| compound | space group | case | method | remark | result | measured |
|---|---|---|---|---|---|---|
| AgZn2GaS4 | Pmn21 | - | r²SCAN | - | ΔE_f -0.80 eV atom⁻¹ | - |
| rutile SnO2 | P42/mnm | - | GGA-PBEsol | - | lowest zone-center optical phonon frequency (negative if imaginary) 103.0 cm-1 | - |
| VSiC2 | P3m1 | on the lattice of NbSiC2 | GGA-PBEsol | doubtful | net spin moment 0.09 μB per atom | - |
| VFeSb | F-43m | - | GGA-PBEsol | - | lowest zone-center optical phonon frequency (negative if imaginary) 221.5 cm-1 | - |
| ordered CdS0.75Se0.25 | Pm | - | GGA-PBEsol | - | orientationally averaged effective hole mass (harmonic average) 0.266 mₑ | - |
| InGa3P4 | R3m | +3% biaxial strain in the (0001) plane, other dimensions held | MS2 | - | computed min. direct gap 1.226 eV | - |
| MgSn2CdO4 | Pm | - | MACE-MPA-0 (machine-learned potential) | - | ΔE_f -1.58 eV atom⁻¹ | - |
| Ca2TiCrO6 | I4/mmm | - | PBE+U | - | max. atomic spin moment m_s 1.960 Bohr magnetons | - |
| Ba2ScTaO6 | P4/mmm | ε_biax = -1.2% in the (001) plane | HSE06+D3(BJ)-ATM | - | computed energy gap 2.40 eV | unstrained Ba2ScTaO6 (Fm-3m): band gap 4.66 eV (powder, diffuse reflectance) |
| KBiTi2O6 | P4/mmm | - | MACE-MPA-0 (machine-learned potential) | - | ΔE_f -2.52 eV atom⁻¹ | - |
| ScLaInAlO6 | R3 | - | AM05 | doubtful: it includes the strain energy of another functional's geometry | ΔE_f -2.82 eV atom⁻¹ | - |
| In3PAs2 | P3m1 | - | PET-OMAD-S (machine-learned potential) | - | VRH shear modulus G 26.76 GPa; VRH-averaged elastic modulus E 69.23 GPa; elastic constant C11 98.35 GPa; elastic constant C12 38.02 GPa; elastic constant C13 31.24 GPa; elastic constant C33 105.4 GPa | - |
| SnPbGe2Si16 | Pm | ε_biax = +4.5% in the (001) plane | PET-OMat-S (machine-learned potential) | - | strain energy E_s 42.49 meV/atom; mean in-plane stress (negative in compression) 6.252 GPa | - |
| PtSi | P213 | - | PW91 | - | volume 15.3 A^3/atom | PtSi (Pnma): volume 14.79 Å³/atom (diffraction) |
| La2RuBiO6 | Fm-3m | - | r²SCAN | - | near-Fermi-level density of states (DOS, window half-width ≈ 0.2 eV) 0.358 states/eV per atom; spin polarization ratio near the Fermi energy -99.53 %; max. atomic spin moment m_s 0.893 Bohr magnetons | - |
| CdHgZn3S5 | R3m | -0.8% biaxial strain in the (0001) plane | Stillinger-Weber (force field) | - | volume 21.6 A^3/atom | - |